Computed values

We ran HISS on SrMgAl₄ (P6/mmm) (+2% [11-20] uniaxial strain) and found that its atomic volume is 22.5 Å3/atom.
When BaAl2O4 (P6322) (-1.5% uniaxial strain along [1-100]) is calculated with hybrid DFT (HSE06), the atomic volume is 14.8 Å3/atom. In experiments on unstrained BaAl2O4 (P6322), the volume is 14.82 Å³/atom (diffraction).
We ran PET-OMat-S (machine-learned potential) on MgNbCu₄ (F-43m) and found that its atomic volume is 14.0 Å3/atom.
We ran DFT (PBEsol) on AgInGa₄Te₂S₂Se₄ (P2) and found that its atomic volume is 25.5 Å3/atom.
When TiNiCuAl (F-43m) (ε_biax = +0.5% in the (001) plane) is calculated with DFT (PBEsol), the atomic volume is 12.8 Å3/atom.
When wolframite-type NiMoO₄ (-1.2% [100] uniaxial strain) is calculated with DFT (r2SCAN) (remark: not the ground state), the atomic volume is 10.4 Å3/atom.
When AgCu₆In (P-6m2) is calculated with hybrid DFT (HSE06), the atomic volume is 13.9 Å3/atom.
When beta-NaN₃ (relaxed from R-3m) is calculated with DFT (r2SCAN), the atomic volume is 14.2 Å3/atom.
When TiTa2Ru (Immm) is calculated with DFT (r2SCAN), the atomic volume is 16.3 Å3/atom.
When Rb₂LuGaBrCl₅ (P1) is calculated with PET-OMAD-S (machine-learned potential) (remark: doubtful), the atomic volume is 30.5 Å3/atom.
When W₂GaC (P6₃/mmc) (at 1.5 GPa) is calculated with HSE12, the atomic volume is 13.0 Å3/atom.
We ran DFT (r2SCAN) on CsRb₃S₂ (P-4m2) and found that its atomic volume is 40.8 Å3/atom.